Experiment gives W (Im-3m) a bulk modulus of 308 GPa (bcc, earlier compression experiment). Calculations on W in Im-3m with DFT-PBE yield a bulk modulus B of 304 GPa.
Calculations on Sc3In2N5 in C2/m with DFT (LDA) yield a calculated minimum vertical band gap of 1.417 eV.
With DFT-PBE, we obtain for Sr4Bi2O in I4/mmm a bulk modulus B of 38 GPa.
With r2SCAN0, we obtain for YLuSc2O6 in P-6m2 (constrained to the LaYSc2O6 lattice) a calculated band gap of 5.79 eV.
With r2SCAN+rVV10, we obtain for AuInSn2 in P-3m1 a density of electronic states g(E) within roughly 0.2 eV on either side of the Fermi level of 0.344 states/eV per atom and a mean Fermi speed of 9.792 10⁵ m/s.
When unstrained Hg3Bi2S2Cl8 (C2/m) is measured, the volume is 26.40 Å³/atom (293 K, diffraction). With PBE+D3(BJ), we obtain for Hg3Bi2S2Cl8 in C2/m (biaxial ε_∥ = -1%, (001) plane) an atomic volume of 26.5 A^3/atom.
Measurements on unstrained CaCoSi2O6 (C2/c) find a volume of 11.09 Å³/atom (diffraction). Calculations on CaCoSi2O6 in C2/c (+2% uniaxial strain along [010]) with DFT (r2SCAN) yield an atomic volume of 11.1 A^3/atom.
Calculations on SrFeO2 in P4/mmm (biaxial ε_∥ = +0.8%, (001) plane) with DFT-PBEsol yield a strain along the (001) plane normal of -0.636 %.